First-principles data

PdNiSb₄ [P4/mmm]
functional: SevenNet-l3i5 (machine-learned potential)
lowest Γ-point phonon frequency excluding acoustic modes (imaginary reported as negative): -63.84 cm^-1

RbFeF₆ [R3̄m], spins up-up-down
functional: r²SCAN
net magnetic moment μ: 0.12 μB/atom

Sc₂FeZn₄Ge₂ [I4/mmm], spins alternating (110) planes
functional: HSE06
net magnetic moment μ: 0.00 μB/atom

Sr₂UCu₂S₅ [C2/m], +1% uniaxial strain along [001]
functional: MACE-MPA-0 (machine-learned potential)
volume per atom: 22.0 A^3/atom

Li₂RhGa [F4̄3m]
functional: GGA-PBEsol
mean density of states in a window of roughly ±0.2 eV centred on EF: 0.330 states/eV per atom
average Fermi velocity: 7.779 10⁵ m/s

KFeO₆Br [P312], at 5 GPa
functional: B1WC
calculated energy band gap: 2.34 eV

Rb₂PbF₂I₄ [I4/mmm]
functional: r²SCAN
volume per atom: 37.9 A^3/atom

Ca2Ni3P [R-3m]
functional: HSE06
remark: doubtful: it includes the strain energy of another functional's geometry
E_f: -0.38 eV atom⁻¹

Fe₃CoPt₂Ni₂ [Pmmm], +1.5% uniaxial strain along [100]
functional: r²SCAN
mean density of states in a window of roughly ±0.2 eV centred on EF: 0.531 states/eV per atom
spin polarization near the Fermi level: -44.52 %
maximum atom-resolved spin moment: 3.101 Bohr magnetons

Co2NiIn3 [I4/mmm], I4/mmm order with 56% unlike pairs
functional: MS1
calculated energy band gap: 0.00 eV

InGaAlN₃ [P3m1]
functional: SCAN
electron effective mass m*: 0.15 m_0

SrB₂S₄ [R3̄]
functional: DSH
calculated smallest direct gap: 4.845 eV

C₈H₆F₃NO [P1̄], at 1.5 GPa
functional: rVV10
lowest Γ-point phonon frequency excluding acoustic modes (imaginary reported as negative): 52.89 cm^-1

C₂Sb₂O₆S₂ [C2/c], at 6 GPa
functional: mBEEF
electron effective mass m*: 1.01 m_0

CrGaSe3 [P21/m], no spin
functional: r²SCAN+rVV10
energy difference ΔE relative to the ferromagnetically initialised solution: 1522 meV per Cr atom

KInS2 [Pna21], +2% biaxial strain in the (100) plane
functional: PET-OMAD-S+D3(BJ) (machine-learned potential)
volume per atom: 26.4 A^3/atom
experimental value: unstrained KInS2 (C2/c): volume = 27.91 Å³/atom (diffraction)